DFT results

We ran RPBE on Cu1 Mg1 Se2 in R3m (uniaxial strain ε = -1% along [0001]) and found that its electronic DOS in a window of about ±0.2 eV centered on the Fermi energy is 0.731 states/eV per atom, its average v_F is 3.006 10⁵ m/s, its strain-induced change in total energy is 0.111 meV/atom and its σ (uniaxial, tension positive) is -0.450 GPa.
When Al3 As2 P1 in P3m1 (under biaxial strain of -0.5% in the (0001) plane) is calculated with PBEsol, the mean atomic volume is 21.9 Å³/atom.
When O6 Si2 Ti1 in C2 (lattice parameters set to Si2GeO6 values) is calculated with rev-vdW-DF2, the hole effective mass (harmonic mean over directions) is 1.961 mₑ.
When NaCl-type SnS is calculated with rVV10, the G_Hill is 30.99 GPa, the aggregate Young's modulus Y (VRH) is 78.37 GPa and the structural energy difference relative to the Pnma form is 31.14 meV/atom. When SnS (Pnma) is measured, the shear modulus is 23.11 GPa (polycrystal, 97% dense, ultrasonic speeds) and the Young's modulus is 39.6 GPa (ultrasonic pulse echo).
We ran PBE on a freestanding sheet of B1 N1 (in-plane strain: +2%, biaxial) (remark: without LO-TO splitting) and found that its highest Γ-point phonon frequency is 1237 cm^-1.
We ran r2SCAN on O1 Zn1 and found that its mean atomic volume is 11.9 Å³/atom. Experimentally, O1 Zn1 (P63mc) has a volume of 11.90 Å³/atom (293 K, diffraction).
When P2 Ta1 V1 in C2 (under biaxial strain of +0.5% in the (001) plane) is calculated with r2SCAN, the length of lattice vector a is 4.629 Å, the b is 11.12 Å, the unit-cell edge length c is 7.225 Å, the ρ is 8.289 g/cm3, the mean NN distance is 2.427 Å and the shortest Ta–X distance (X in the first shell) is 2.479 Å.
We ran vdW-DF-cx on As1 I5 Mg4 in P-62m and found that its hole effective mass (harmonic mean over directions) is 0.905 mₑ.
We ran PBEsol on Sr2VMnO6 in P4/mmm and found that its ρ is 5.677 g/cm3, its mean NN distance is 2.043 Å, its length of lattice vector a is 3.829 Å, its unit-cell edge length c is 7.526 Å and its average of the 6 shortest interatomic distances from the V site is 1.898 Å.
We ran PBEsol on Al6 Co2 Cu1 Ni1 Pt2 in Pmm2 (uniaxial strain ε = +0.8% along [001]) and found that its longest center-to-vertex distance in the Co coordination polyhedron is 2.552 Å and its mean lateral strain ε_lat is -0.253 %.
When Al3 As3 Ga2 P2 in R3m is calculated with GFN1-xTB (tight binding), the frequency of the lowest Γ-point optical mode (negative values denote imaginary frequencies) is 39.20 cm^-1.
When Ge5 Si3 in R3m (uniaxial strain ε = +1.5% along [0001]) is calculated with PBEsol, the electron band mass is 0.19 mₑ.
We ran LDA on MoSnSe4 in P-6m2 (on the lattice of MoReSe4) and found that its electronic DOS in a window of about ±0.2 eV centered on the Fermi energy is 0.355 states/eV per atom.
We ran PBE0@PBE on SrMgF4 in Cmc21 (+2% biaxial strain in the (001) plane) and found that its theoretical energy gap is 9.51 eV.
We ran PET-OMat-S (machine-learned potential) on Ta6 Ti1 in R-3 and found that its mean atomic volume is 18.1 Å³/atom.
When Cu2 Fe1 Mo1 in Pmmm is calculated with WC, the net spin moment is 0.00 μB/atom.
When Hf1 N2 Ru1 in P-3m1 is calculated with PET-OMat-S (machine-learned potential), the C44 is 120.2 GPa, the Voigt-Reuss-Hill Poisson ratio ν_VRH is 0.342, the polycrystalline longitudinal elastic wave velocity v_l is 5.487 km/s, the transverse sound velocity v_t of the polycrystalline aggregate is 2.688 km/s and the Debye temperature from elastic wave velocities is 401.8 K.
We ran SCAN on Mg1 Sc2 Tl1 in Fm-3m and found that its mean atomic volume is 22.2 Å³/atom.
When In1 N6 Sc4 Y1 in Amm2 (under biaxial strain of +2.4% in the (001) plane) is calculated with r2SCAN, the length of lattice vector a is 4.727 Å, the b is 11.60 Å, the unit-cell edge length c is 6.381 Å, the ρ is 4.439 g/cm3, the mean NN distance is 2.146 Å and the shortest In–X distance (X in the first shell) is 2.221 Å.
We ran PBE on Ge1 O4 Sn1 in Cmmm (uniaxial strain ε = +1.5% along [100]) and found that its longest center-to-vertex distance in the Ge coordination polyhedron is 1.956 Å and its mean lateral strain ε_lat is -0.228 %.
We ran PET-OMat-S+D3(BJ) (machine-learned potential) on Bi3 Sb1 Te6 in R3m (under biaxial strain of +0.5% in the (001) plane) and found that its strain-induced change in total energy is 0.246 meV/atom and its average in-plane stress (σ_xx + σ_yy)/2 (tensile > 0) is 0.234 GPa.
When Fe4 Sc1 Si4 Sm1 in Pma2 is calculated with PBE, the mean atomic volume is 14.1 Å³/atom.
When MgSiO3 in C2/m (-1% biaxial strain in the (001) plane) is calculated with MACE-MPA-0 (machine-learned potential), the mean atomic volume is 9.3 Å³/atom. Experiment gives unstrained MgSiO3 (Pbca) a volume of 10.43 Å³/atom (diffraction).
We ran PBEsol on CdAgPO4 in Cmcm (-1.5% biaxial strain in the (001) plane, other dimensions held) and found that its hole effective mass (harmonic mean over directions) is 1.418 mₑ, its strain-induced change in total energy is 5.235 meV/atom and its average in-plane stress (σ_xx + σ_yy)/2 (tensile > 0) is -4.187 GPa.
We ran rev-vdW-DF2 on S5 Se1 Sn6 in Amm2 (under biaxial strain of -3% in the (001) plane) and found that its strain-induced change in total energy is 17.68 meV/atom and its average in-plane stress (σ_xx + σ_yy)/2 (tensile > 0) is -3.926 GPa.
We ran PBEsol on HfN in P63/mmc (+1.2% uniaxial strain along [0001]) and found that its electronic DOS in a window of about ±0.2 eV centered on the Fermi energy is 0.265 states/eV per atom, its strain-induced change in total energy is 2.664 meV/atom and its σ (uniaxial, tension positive) is 6.279 GPa.
When O8 Pt3 Rh1 in P2/m is calculated with PBE, the E_f is -0.55 eV/atom.
When K2SnCl6 in Fm-3m (-1.2% uniaxial strain along [110]) is calculated with HSE06, the theoretical energy gap is 3.58 eV.
We ran MACE-MPA-0 (machine-learned potential) on Co6 Ga1 N2 Pd1 in P4/mmm and found that its frequency of the lowest Γ-point optical mode (negative values denote imaginary frequencies) is 74.63 cm^-1.
We ran PBE on Mn1 Ni1 O6 Ti2 in R3 (strained +3.38% in shear between [11-20] and [0001]) and found that its net spin moment is 0.30 μB/atom.
When Cs1 Rb3 Se6 in Cm (under biaxial strain of -4.5% in the (001) plane) is calculated with PBEsol, the longest center-to-vertex distance in the Rb coordination polyhedron is 4.187 Å and the strain along the (001) plane normal is 5.311 %.
When Cl1 Cu3 S3 Te1 in R3m (under biaxial strain of +1% in the (11-20) plane) is calculated with SevenNet-0 (machine-learned potential), the mean atomic volume is 20.7 Å³/atom. In experiments on unstrained Cl1 Cu3 S3 Te1 (R3m), the volume is 20.34 Å³/atom (293 K, diffraction).